Calculated properties

hexagonal PdPrP (P63/mmc) by r²SCAN (remark: 4f moments left out) -> magnetic moment 0.00 μB/atom
monoclinic Bi2TlO2Cl5 (C2/m) by HSE06+D3 -> calculated band gap 3.02 eV
La–vacancy pair in polar HfO2 (four-coordinated vacancy site, Δμ(O) = −4.5 eV) by r2SCAN (Freysoldt) -> depth of the first electron 1.88 eV, relaxation energy of the first electron 1.09 eV, correlation energy U 0.472 eV, binding energy 1.36 eV
tetragonal Co2VTiAs2 (P-4m2) by r²SCAN -> magnetic moment 0.17 μB/atom
tetragonal ThLa2Ge2 (P4/mbm), (110) slab by r²SCAN -> surface energy 1.15 J/m2
tetragonal V2ZrScSi2 (P4mm) by r²SCAN (remark: the magnetic order is undecided) -> magnetic moment 0.00 μB/atom
CuGaSe2, doped with 10^16 cm⁻³ Zn, grown at 810 °C with anion share 1 and copper share 0.9 by HSE (33% exact exchange) defect energies with mass action -> log10 of the holes per cm³ 19.35, log10 of the compensating charge per cm³ 16.94, log10 of the solubility per cm³ 20.67, supersaturation -1.04 eV
Pt3Ga2Si4 (P-3m1) by r²SCAN -> density 9.47 g/cm³, energy above competing phases -9 meV/atom, cohesive energy 5.14 eV/atom, states at Fermi level 0.20 per eV per atom
hexagonal AcS (P-6m2) by r2SCAN+rVV10 -> formation energy -2.15 eV/atom
orthorhombic NaB2AsO6 (Pna21) by r²SCAN -> magnetic moment 0.00 μB/atom
trigonal V6O2N (P-31m), (21-31) slab by r²SCAN -> surface energy 2.13 J/m2
tetragonal Rh2KP2 (I4/mmm) by vdW-DF3-opt2 -> formation energy -0.74 eV/atom
tetragonal HfLu2O4I2 (I4/mmm) by r2SCAN+rVV10 -> magnetic moment 0.00 μB/atom
cubic PtNiY2 (Fm-3m), (110) slab, nonmagnetic calculation by r²SCAN -> work function 3.21 eV
tetragonal MgSr2Ge2O7 (P-421m) by r²SCAN -> formation energy -2.61 eV/atom
CoP2 (P21/c) by r²SCAN -> formation energy -0.52 eV/atom
Ba3InN (Pm-3m) by r2SCAN+rVV10 -> volume 34.4 Å³/atom
monoclinic CsAs4O6F (C2/m) by HSE06+D3 -> energy above competing phases 3 meV/atom
trigonal Bi2Pt3Mg3Sb (P3m1) by r²SCAN -> volume 21.9 Å³/atom
orthorhombic PtLi2Si3 (Cmcm) by r²SCAN -> formation energy -0.37 eV/atom
rhombohedral PtOs2Re2 (R-3m) by r²SCAN -> formation energy -0.07 eV/atom
Ti5Si3 (P63/mcm) by r²SCAN -> magnetic moment 0.00 μB/atom
hexagonal Pd6Ge2P (P-62m) by BEEF-vdW -> volume 15.3 Å³/atom
rhombohedral SnIn2Pd2Mg (R3m) by r²SCAN -> magnetic moment 0.00 μB/atom
trigonal PtPd2Cs2 (P-3m1) by r²SCAN -> magnetic moment 0.00 μB/atom
hexagonal FeMoP2 (P63/mmc) by r²SCAN -> volume 13.4 Å³/atom
Be-doped (10^17.18 cm⁻³) GaP alloyed with 26% GaAs and grown at 900 °C with an anion share of 0.15 by r2SCAN -> log10 of the holes per cm³ 17.15, acceptor level 0.0343 eV, supersaturation -1.08 eV
ATO-type SiO2 at 325 K and 2 bar by PBE-D3(BJ) -> energy above the quartz form 8.5 kJ/mol per T
BaScSb (I4/mmm), face: (0 0 1) by r2SCAN+rVV10, with faces that a learned potential relaxed and DFT didn't -> formation energy of a 5 nm particle, from slabs that a learned potential relaxed and DFT didn't -0.821 eV per atom
orthorhombic ZnCdBaF6 (Cmc21), ion: Mn2+, site: Cd by a hybrid's calculation of manganese's light (HSE06 ΔSCF on r2SCAN+U's structure, scaled to measurement) -> energy of Mn²⁺'s emission 2.24 eV
tetragonal CoCeSi (P4/nmm), (001) slab by GGA-PBE -> work function 2.20 eV
LaS (Pm-3m) by r²SCAN -> largest atomic moment 0.29 μB, magnetisation 0.15 T, size of the spin polarisation at Fermi level 1 %, lead of parallel spins over the best other order 21 meV per magnetic atom